DFT results

According to DFT (r2SCAN), silver aluminum ditelluride (Pmn2<sub>1</sub>) has a mean atomic volume of 31 Å3/atom. In experiments on AgAlTe2 (I-42d), the volume is 29.31 Å³/atom (diffraction).
At the DFT (PBEsol) level, V<sub>8</sub>Al (C2/m) shows a mean atomic volume of 13 Å3/atom.